Computed values

monoclinic Bi₆La₃SbAs₂ [C2/m, No. 12], +1% (010) biaxial strain / DFT-LDA / calculated band gap Eg 0.00 eV
wolframite-type gallium tantalate / DD-r2SCANH+SOC / calculated direct gap Eg,dir 6.229 eV
tetragonal SnMn₃ [P4mm, No. 99] / DFT (PBEsol) / cell volume per atom 13.8 Å³/atom; vs experiment: SnMn3 (P63/mmc): volume = 15.77 Å³/atom (diffraction)
Sc6IrRu3Tl2 [I4mm] / DFT (PBEsol) / B0 115 GPa
orthorhombic Zn₄Ca₂Si₃Ge [Amm2, No. 38] / PET-MAD-S 1.6 (machine-learned potential) / highest phonon frequency at q = 0 for the cell used in the calculation 424.8 cm⁻¹
tetragonal Ag₅Zr [P4/mmm, No. 123] / r2SCAN meta-GGA / average DOS within approximately ±0.2 eV of the Fermi level 0.475 states/eV per atom / directionally averaged bare plasma frequency 5.571 eV / Drude ħω_p (ab-plane component) 5.980 eV / ħω_p,c 4.647 eV / ρ × λ (directional average) 11.76 10⁻¹⁶ Ω m² / basal-plane ρλ 10.23 10⁻¹⁶ Ω m²
tetragonal Ga₂ZnPdY [I4̄m2, No. 119] / r2SCAN+SOC / cell volume per atom 18.1 Å³/atom
tetragonal Al₂PtNi [P4/mmm, No. 123] / r2SCAN meta-GGA / lowest zone-center optical phonon frequency (negative if imaginary) 108.9 cm⁻¹
monoclinic AlB₂N₃ [Cm, No. 8], +2% (001) biaxial strain, out-of-plane dimension fixed / PBEsol0 / calculated direct gap Eg,dir 5.205 eV
Pd7Fe [Fm-3m] / MACE-MPA-0 (machine-learned potential) (remark: without LO-TO splitting) / highest Γ-point phonon frequency 232 cm⁻¹
tetragonal IrRuHfY [I4/mmm, No. 139] / OFR2 (remark: doubtful: it includes the strain energy of another functional's geometry) / energy of mixing ΔE_mix (reference states: YHfIr₂ and YHfRu₂, both in space group P4/mmm) -36.95 meV per atom
monoclinic CdSrBaTeO₆ [Cm, No. 8] / DFT (PBEsol) / Cd-site bond length averaged over the 6 nearest neighbours 2.258 Å
hexagonal NbTi₃Hf₂N₆ [P6̄m2, No. 187] / r2SCAN+rVV10 / average DOS within approximately ±0.4 eV of the Fermi level 0.325 states/eV per atom
monoclinic AuCuTlRbI₄ [C2, No. 5] / r2SCAN meta-GGA / calculated direct gap Eg,dir 2.677 eV
monoclinic CdTlFBr₂ [P2₁/m, No. 11], -0.5% (001) biaxial strain / TASK / calculated direct gap Eg,dir 4.948 eV
tetragonal scheelite BiVO4 [I41/a] / DFT-LDA / cell volume per atom 12.4 Å³/atom; vs experiment: BiVO4 (Pbcn): volume = 13.46 Å³/atom (diffraction)
triclinic CaSrI₂Br₂ [P1̄, No. 2] / SCAN / calculated band gap Eg 3.90 eV
tetragonal AgMgCa₄ [P4/mmm, No. 123] / MACE-MPA-0 (machine-learned potential) / cell volume per atom 33.2 Å³/atom
MnFe2Al3 [Cmmm] / DFT (PBEsol) / net magnetic moment μ 0.71 Bohr magnetons per atom
hexagonal yttrium fluoroselenide [P6₃mc, No. 186] / RPA@r2SCAN / enthalpy of formation -3.04 eV/atom
Cu5InAl4 [P4/mmm] / DFT (PBEsol) / average DOS within approximately ±0.2 eV of the Fermi level 0.285 states/eV per atom
Mg2SiO4 [Fd-3m], -3% uniaxial strain along [111] / DFT (PBEsol) (remark: without LO-TO splitting) / highest Γ-point phonon frequency 838 cm⁻¹; vs experiment: unstrained Mg2SiO4 (spinel, Fd-3m): highest zone-centre phonon = 837 cm⁻¹ (powder, micro-Raman)
hexagonal VZrN₂ [P6̄, No. 174] / r2SCAN meta-GGA / basal-plane resistivity due to electron-phonon scattering at room temperature 105.0 uOhm cm / phonon-induced electrical resistivity in the c direction at room temperature 123.6 uOhm cm / λep 0.542 / mean free path le of conduction electrons at room temperature 2.414 nm
L12 Fe3Ga [Pm-3m], -2% biaxial strain in the (001) plane / r2SCAN meta-GGA / lowest zone-center optical phonon frequency (negative if imaginary) 195.1 cm⁻¹